Computed values

MgCu2SnTe4 (space group I-4), -1% uniaxial strain along [001] by MACE-MPA-0+D3(BJ) (machine-learned potential) => V/N 29.4 A^3/atom
ordered Ta0.5Nb0.5N (space group Pm, No. 6), +1% biaxial strain parallel to (001) by PET-OMAD-S (machine-learned potential) => V/N 10.8 A^3/atom
Cu5FBr4 (space group I4/mmm, No. 139), under an applied pressure of 9 GPa by WC => V/N 16.4 A^3/atom
ordered ZnS0.5Se0.5 (space group P3m1, No. 156), uniaxial strain ε = +1% along [11-20] by SevenNet-0 (machine-learned potential) => V/N 22.0 A^3/atom
VNbTi2O8 (space group Cmm2, No. 35), under an applied pressure of 3 GPa by MACE-MPA-0 (machine-learned potential) => V/N 11.0 A^3/atom
W (space group I4/mmm) by GGA-PBE => V/N 16.5 A^3/atom [experiment: W (Im-3m): volume = 15.85 Å³/atom (diffraction)]
In4GaSb5 (space group R3m), +0.5% uniaxial strain along [11-20] by PET-OMAD-S (machine-learned potential) => V/N 33.5 A^3/atom
Ag3Sb (space group Pmm2, No. 25) by r²SCAN => V/N 19.7 A^3/atom [experiment: volume = 18.93 Å³/atom (diffraction)]